Computed values

| Compound | Space group | System | Theory | Remark | Result | observed |
|---|---|---|---|---|---|---|
| SiP2O7 | P63/m | - | HSE06@PBE | - | theoretical band gap Eg 7.88 eV | - |
| rhombohedral FeCo | R3̄m | - | LDA | doubtful | structural energy difference relative to the P2/c form -91.11 meV per atom | - |
| SnHfS₂Se₂ | - | 2D slab, uniaxially strained in-plane by -3%, normal to a shortest lattice vector | HSE06 | - | theoretical band gap Eg 0.32 eV | - |
| h-boron nitride | - | biaxial ε∥ = +1.5%, (0001) plane | LDA | - | volume per atom 9.1 Å³ per atom | unstrained BN (P63/mmc): volume 9.04 Å³/atom (diffraction) |
| tetragonal BaFe2As2 | I4/mmm | -1.5% biaxial strain in the (110) plane | GGA-PBE | doubtful | a 3.960 angstrom; c lattice constant 12.43 angstrom; D_calc 6.796 g cm⁻³; average nearest-neighbor distance 2.523 angstrom; shortest center-to-vertex distance in the As coordination polyhedron 2.314 angstrom; distance from arsenic to the furthest atom in its first coordination sphere 2.314 angstrom | unstrained BaFe2As2 (ThCr2Si2 type, I4/mmm): a = 3.962, c = 13.017 Å (298 K) |
| monoclinic AlFeIn₂O₆ | C2/m | - | GGA-PBEsol | - | D_calc 6.617 g cm⁻³; average nearest-neighbor distance 1.936 angstrom; a 5.286 angstrom; b 5.192 angstrom; c lattice constant 7.470 angstrom; ∠(a, c) of the conventional cell 90.52 degrees | - |
| monoclinic B₃Al₅N₈ | Pm | - | GGA-PBE | - | harmonic average of the effective mass of holes over crystal directions 0.939 mₑ | - |
| silicon-XII | - | under 2.5 GPa pressure | GFN1-xTB (tight binding) | - | volume per atom 19.3 Å³ per atom | Si (Fd-3m) at ambient pressure: volume 20.02 Å³/atom (298 K, diffraction) |
| cubic perovskite LaScO3 | Pm-3m | - | HSEsol | - | theoretical band gap Eg 4.13 eV | LaScO3 (Pnma): band gap 6.0 eV (onset of optical conductivity) |
| monoclinic TiZrLaKO₆ | P2/m | under 1.5 GPa pressure | PET-OMat-S (machine-learned potential) | - | volume per atom 13.2 Å³ per atom | - |
| trigonal PbZnSSe | P3m1 | - | rev-vdW-DF2 | - | volume per atom 28.4 Å³ per atom | - |
| tetragonal Al₄Ag₃Ti₇ | P4mm | - | GGA-PBEsol | - | theoretical band gap Eg 0.00 eV | - |